Computed values

r²SCAN gives the lanthanum ruthenium aluminum boride LaRu₂Al₂B [P4/mmm] a cell volume per atom of 16.8 Å3/atom. When LaRu2Al2B (P4/mmm) is measured, the volume is 16.73 Å³/atom (295 K, diffraction). r²SCAN gives Sc35NbSb18P18 [P3m1] an incompressibility of 86 GPa. r²SCAN predicts that a neutral O vacancy in BaNb8O14 [Pbam] has a vacancy-induced change in total magnetic moment of 0.00 μ_B. r²SCAN predicts that YAG (Y₃Al₅O₁₂) [Ia3̄d] has an EST (hole) of 0.663 eV and a separation between the STH level and the top of the valence band of 2.06 eV. r²SCAN gives the lead titanium oxide PbTi₃O₇ [P2₁/m] a density ρ of 5.74 g/cc, an energy relative to competing phases of -8 meV/atom and a cohesion energy of 6.32 eV atom⁻¹. In experiments on it, the density is 5790 kg/m³ (monoclinic). GW (G0W0@r2SCAN) gives MgCN2 [R-3m] (start: r²SCAN) a calculated Eg of 6.73 eV. the study of a defect (r2SCAN+rVV10, against HSE06's band edges, with one trapped carrier's self-interaction removed) gives lithium in an interstitial position in Sn(SCN)F [Pnma] a mid-gap defect formation energy in the most favourable chemical-potential limit of 1.85 eV and a midgap interstitial formation energy E_form relative to the elemental phase of -1.34 eV. r²SCAN predicts that the (11-20) surface of UPtGa [P-62m] has a γ_surf of 1.44 J/m^2. r²SCAN gives MgZrAg intermetallic [P4/nmm] a magnetic moment per atom of 0.00 μ_B/atom. r2SCAN+rVV10 gives a (110) slab of Cd₂TeS [Pna2₁] a γ_surf of 0.41 J/m^2. r2SCAN+rVV10 gives Ba₃(AsO₄)₂ [R3̄m] a magnetic moment per atom of 0.00 μ_B/atom. r²SCAN predicts that the yttrium bismuth sulfide Y₆BiS₃ [P2₁/m] has a formation energy of the most stable exchange antisite pair of 3.90 eV.